crystal; space group; case; measured; theory; calculated electronic band gap [eV]
orthorhombic antiperovskite Ca3SiO; Pnma; at p = 1.5 GPa; Ca3SiO (Pnma) at ambient pressure: band gap = 0.87 eV (powder, diffuse reflectance); evGW0@r²SCAN; 0.88
RuSn2; I4/mcm; ε_[100] = -2.4%, uniaxial; -; DFT (r2SCAN); 0.00
C5H5BrIN; P21/m; -; -; HISS+SOC; 3.25
CsNa2SbSe4; I-42m; ε_[100] = +0.8%, uniaxial; -; DD-r²SCANH; 3.44
WGeO4; Pnna; under biaxial strain of -2% in the (001) plane; -; sX-LDA; 1.37
PbO; P6_3mc; -; PbO (phase not stated): band gap = 1.9 eV (298 K); optB88-vdW; 1.70
Pb3SnS2Se2; Pmm2; -; -; hybrid DFT (HSE06); 0.38
6R-TaSe2; R3m; uniaxial ε_[11-20] = +1%, ε_⊥ = 0; unstrained TaSe2 (P63/mmc): band gap = 0 eV (a metal, no gap); HSE06+D3(BJ); 0.00
InSbSe3; P3m1; -; InSbSe3 (Pnma): band gap = 0.92 eV (optical measurement); HSE06+D3(BJ); 0.80
Sn3Se4; C2/m; -; -; hybrid DFT (HSE06); 0.00
BaAgGa2; Cmcm; -; -; DFT (LDA); 0.00
TiAlO3; Pnma; under biaxial strain of +1.5% in the (001) plane; -; DFT-PBEsol; 0.00